Computed values

| Crystal | Space group | System | experiment | Theory | Remark | Result |
|---|---|---|---|---|---|---|
| InGa3PSb3 | P3m1 | - | - | DFT-LDA | doubtful: it includes the strain energy of another functional's geometry | ΔH_f -0.08 eV atom⁻¹ |
| GdH3 | P63/mmc | -1% biaxial strain in the (0001) plane | unstrained GdH3 (P-3c1): volume = 10.13 Å³/atom (diffraction) | r2SCAN meta-GGA | - | atomic volume 9.8 Å3/atom |
| RuNi₇Si₈ | Cm, No. 8 | - | - | r2SCAN meta-GGA | - | ΔH_f -0.49 eV atom⁻¹ |
| BeCdSe2 | I-42d | - | - | GLLB-SC | - | electron effective mass 0.19 m_e |
| Ca₂TaO₃ | C2/m, No. 12 | - | - | DFT (PBEsol) | doubtful: it relaxed to a cell whose proportions differ from the given one's by over 8% | density of electronic states g(E) within roughly 0.4 eV on either side of the Fermi level 0.356 states/eV per atom |
| CaRuPb₂O₆ | R3̄, No. 148 | ordered, space group R3̄, 57% unlike pairs | - | DFT (PBEsol) | - | density of electronic states g(E) within roughly 0.4 eV on either side of the Fermi level 0.392 states/eV per atom; spin polarisation of the electronic states near the Fermi level 19.32 %; maximum local spin moment 0.819 Bohr magnetons |
| Pb₂MnO₃ | P3̄m1, No. 164 | - | - | PBEsol+SOC | - | net magnetization 0.67 Bohr magnetons per atom |
| AgAuZnSiS₄ | I4̄, No. 82 | -1% isotropic strain within the (001) plane | - | HSE06 hybrid DFT | - | relative change in the (001) interplanar spacing 1.177 % |
| MnAu4Mg3 | I4/mmm | - | - | PBEsol+SOC | - | density of electronic states g(E) within roughly 0.2 eV on either side of the Fermi level 0.338 states/eV per atom; maximum local spin moment 3.806 Bohr magnetons; magnitude of the largest atomic orbital magnetic moment 0.034 Bohr magnetons |
| ScPt₃Ge | P4mm, No. 99 | - | - | DFT (PBEsol) | - | atomic volume 17.8 Å3/atom |
| alpha-hexalithium uranate | - | - | - | DFT-LDA | - | mean electronic dielectric constant ε_∞ 3.188; orientationally averaged refractive index in the long-wavelength limit 1.785; optical birefringence (extraordinary minus ordinary) -0.067 |
| Ba₄Ni | Pm3̄m, No. 221 | - | - | HISS | - | Poisson's ratio (Voigt–Reuss–Hill average) 0.243; isotropic aggregate V_P 2.498 km s⁻¹; aggregate shear-wave velocity V_S 1.456 km s⁻¹; Debye temperature (elastic) 128.5 K |
| TaNbIr10 | C2/m | - | - | DFT (PBEsol) | - | lowest zone-centre optic mode frequency (negative when imaginary) 102.0 cm^-1 |
| C10H8Br2Cl2P2Pt | P-1 | - | - | HSE06+D3(BJ) | doubtful | electron effective mass 1.03 m_e |
| TiMo2S2Se4 | P3m1 | -3% uniaxial strain along [1-100] | - | r2SCAN+D3(BJ) | - | density of electronic states g(E) within roughly 0.2 eV on either side of the Fermi level 0.208 states/eV per atom; strain energy 9.841 meV atom⁻¹; applied uniaxial stress (σ > 0 for tension) -5.085 GPa |
| C₂H₆Br₅SeTa | Cmc2₁, No. 36 | 4 GPa | - | rVV10 | - | atomic volume 16.6 Å3/atom |
| cupric pyrophosphate (Cu₂P₂O₇) | P2₁/c, No. 14 | - | - | PET-OMat-S (machine-learned potential) | - | G_VRH 42.87 GPa; VRH Young's modulus 111.2 GPa; Poisson's ratio (Voigt–Reuss–Hill average) 0.297; isotropic aggregate V_P 6.079 km s⁻¹; aggregate shear-wave velocity V_S 3.267 km s⁻¹; Debye temperature (elastic) 483.7 K |
| Mg₄Pt₂PdAg | R3̄m, No. 166 | - | - | EAM (force field) | without LO-TO splitting | highest-frequency Γ mode without LO–TO splitting 297 cm^-1 |
| SrRh₂Si₂ | I4/mmm, No. 139 | - | - | r2SCAN meta-GGA | - | ΔH_f -0.98 eV atom⁻¹ |
| ScInSe₃ | R3m, No. 160 | - | - | HSE06+D3(BJ) | - | calculated electronic band gap 1.85 eV |
| Sn5Pb4Si3 | P3m1 | at 1 GPa | - | DFT (PBEsol) | - | atomic volume 31.9 Å3/atom |
| HfSi | Cmmm | - | - | r2SCAN meta-GGA | - | density of electronic states g(E) within roughly 0.2 eV on either side of the Fermi level 0.423 states/eV per atom; average electron speed at the Fermi level 5.424 10⁵ m/s |
| pseudowollastonite-type strontium metasilicate | - | uniaxial ε_[010] = +2.4%, ε_⊥ = 0 | - | rigid-ion Morse (force field) | - | strain energy 2.053 meV atom⁻¹; applied uniaxial stress (σ > 0 for tension) 1.735 GPa |
| PuZn₂ | Fd3̄m, No. 227 | - | volume = 19.47 Å³/atom (diffraction) | DFT-LDA | - | atomic volume 17.0 Å3/atom |